## WMo2SnTe8 [Pm], Sb substituting for Te (site 8 of 8), 1 in 16
PBE+D3(BJ) results
density of states N(E) averaged over approximately E_F ± 0.4 eV: 0.478 states/eV per atom

## Sc2AlN3 [Immm]
GGA-PBE results
calculated energy gap: 0.50 eV

## In4GaSb5 [Imm2]
GGA-PBEsol results
polycrystalline shear modulus in the Voigt-Reuss-Hill approximation: 22.46 GPa
VRH Young's modulus: 57.84 GPa
Voigt-Reuss-Hill Poisson ratio ν_VRH: 0.288
empirically predicted hardness H_V: 3.391 GPa
polycrystalline longitudinal sound velocity: 3.631 km/s
polycrystalline shear wave velocity: 1.983 km/s

## orthorhombic SnO (tin monoxide) [Pmn21], two-dimensional structure, 2 layers
HSE06@PBE results
calculated energy gap: 2.83 eV
experimental value: SnO (P4/nmm): optical gap 4.2 eV (nanostructure, 1 layer, electron energy-loss onset)